{"compound": "Mn3Co4Ge", "space_group": "No. 123", "method": "PET-OMat-S (machine-learned potential)", "V/N [Å^3/atom]": 11.7}
{"compound": "BiGa2FeO6", "space_group": "No. 146", "method": "r2SCANh", "remark": "not the ground state", "calculated band gap E_g [eV]": 2.42}
{"compound": "ErTi2Ga4", "space_group": "No. 139", "system": "+1.5% biaxial strain in the (001) plane", "observed": "unstrained ErTi2Ga4 (I4/mmm): volume = 17.57 Å³/atom (diffraction)", "method": "SevenNet-0 (machine-learned potential)", "V/N [Å^3/atom]": 17.8}
{"compound": "NaCdF3", "space_group": "No. 161", "system": "+2% uniaxial strain along [11-20]", "method": "DD-PBE0", "calculated band gap E_g [eV]": 8.30}
{"compound": "RbGeCl3", "space_group": "No. 148", "method": "DFT-PBEsol", "G_H [GPa]": 1.63, "polycrystalline Young's modulus (Hill) [GPa]": 4.58, "single-crystal elastic constant C11 [GPa]": 9.33, "single-crystal elastic constant C12 [GPa]": 7.69, "single-crystal elastic constant C13 [GPa]": 6.80}
{"compound": "ScOF", "space_group": "No. 166", "observed": "ScOF (P21/c): volume = 11.46 Å³/atom (diffraction)", "method": "hybrid DFT (HSE06)", "V/N [Å^3/atom]": 10.8}
{"compound": "Ti3NiTe6", "space_group": "No. 148", "method": "PBEsol+SOC", "DOS near E_F (about ±0.2 eV) [states/eV per atom]": 0.642}
{"compound": "GaBr2I", "space_group": "No. 12", "system": "at 4 GPa", "method": "rev-vdW-DF2", "V/N [Å^3/atom]": 29.8}
{"compound": "alpha-NiMoO4", "system": "+2.4% biaxial strain in the (100) plane", "method": "DFT-PBEsol", "effective mass of electrons [mₑ]": 1.95}
{"compound": "Ta3Pd", "space_group": "No. 223", "method": "DFT-PBEsol", "V/N [Å^3/atom]": 16.9}
{"compound": "Lu2GeTe", "space_group": "No. 122", "method": "r2SCAN+D3(BJ)", "hole effective mass (harmonic mean over directions) [mₑ]": 0.606}
{"compound": "Mn2CP2O2", "space_group": "No. 12", "method": "mTASK", "DOS near E_F (about ±0.4 eV) [states/eV per atom]": 0.274, "highest spin magnetic moment among all atomic sites [Bohr magnetons]": 4.053}